vdW-DF2 predicts that NiTa2O6 (space group P42/mnm) has a unit-cell edge length a of 4.843 Å and a c-axis lattice parameter of 9.325 Å. When NiTa2O6 (P42/mnm) is measured, a = 4.722, c = 9.15 Å (tri-rutile, powder, diffraction).

rev-vdW-DF2 gives rock salt YN (space group Fm-3m) a unit-cell edge length a of 4.884 Å. As measured, it has a = 4.877 Å (NaCl type, 296 K).

DFT-LDA predicts that CeSi (space group Pnma) has a unit-cell edge length a of 8.116 Å, a lattice parameter b of 3.795 Å and a c-axis lattice parameter of 5.655 Å. When it is measured, a = 8.3, b = 3.955, c = 5.952 Å (diffraction, on the paper's own axes).

r²SCAN predicts that KZn4(BO3)3 (space group P2/c) has a unit-cell edge length a of 6.886 Å, a lattice parameter b of 4.994 Å, a c-axis lattice parameter of 12.548 Å and a beta of 93.02 °.

vdW-DF2 predicts that CsYZnSe3 (space group Cmcm) has a unit-cell edge length a of 4.302 Å, a lattice parameter b of 16.281 Å and a c-axis lattice parameter of 11.248 Å. As measured, it has a = 4.141, b = 15.815, c = 10.928 Å (153 K, diffraction, on the paper's own axes).

PBE0 predicts that Ni3Ti-type TiPd3 has a unit-cell edge length a of 5.497 Å and a c-axis lattice parameter of 8.970 Å. Experimentally, it has a = 5.48, c = 8.96 Å (D0_24).

r2SCANh gives Pd2HfGa (space group Fm-3m) a unit-cell edge length a of 6.366 Å.

rVV10 predicts that AgBiP2S6 (space group P-1) has a unit-cell edge length a of 6.507 Å, a lattice parameter b of 7.219 Å, a c-axis lattice parameter of 9.667 Å, an angle between the b and c axes of 91.64 °, a beta of 91.54 ° and an angle between the a and b axes of 95.08 °. Experiment gives it a = 6.383, b = 7.144, c = 9.537 Å (single crystal, 298 K, single-crystal X-ray diffraction, on the paper's own axes).

rev-vdW-DF2 gives 2D layered perovskite Cs3Sb2I9 a unit-cell edge length a of 8.397 Å and a c-axis lattice parameter of 10.382 Å. Experimentally, it has a = 8.42, c = 10.386 Å.

optB88-vdW predicts that tetradymite-type Sb2Te2Se (space group R-3m) has a unit-cell edge length a of 4.258 Å and a c-axis lattice parameter of 30.262 Å. As measured, it has a = 4.188, c = 29.937 Å (302 K, diffraction).

rVV10 predicts that TlGaTe2 (space group I4/mcm) has a unit-cell edge length a of 8.606 Å and a c-axis lattice parameter of 6.977 Å. Measurements on it find a = 8.429, c = 6.865 Å (diffraction).

rVV10 predicts that La3LuSe6 (space group Pnnm) has a unit-cell edge length a of 14.860 Å, a lattice parameter b of 17.913 Å and a c-axis lattice parameter of 4.216 Å. In experiments on La3LuSe6 (Pnnm), a = 14.62, b = 17.574, c = 4.154 Å (single crystal, 193 K, single-crystal X-ray diffraction, on the paper's own axes).

r²SCAN predicts that RuO2 (space group P42/mnm) has a unit-cell edge length a of 4.497 Å and a c-axis lattice parameter of 3.110 Å. Experiment gives RuO2 (P42/mnm) a = 4.51, c = 3.11 Å (tetragonal).

vdW-DF-cx gives vacancy-ordered double perovskite Cs2SnBr6 (space group Fm-3m) a unit-cell edge length a of 10.795 Å. Experimentally, it has a = 10.8 Å.

HSEsol predicts that omeiite (OsAs2) (space group Pnnm) has a unit-cell edge length a of 5.375 Å, a lattice parameter b of 6.152 Å and a c-axis lattice parameter of 2.986 Å. As measured, it has a = 5.406, b = 6.175, c = 2.994 Å (298 K, diffraction, on the paper's own axes).

AM05 gives SrCu2O2 (space group I41/amd) a unit-cell edge length a of 5.451 Å and a c-axis lattice parameter of 9.748 Å. When SrCu2O2 (I41/amd) is measured, a = 5.48 Å (single crystal, X-ray diffraction).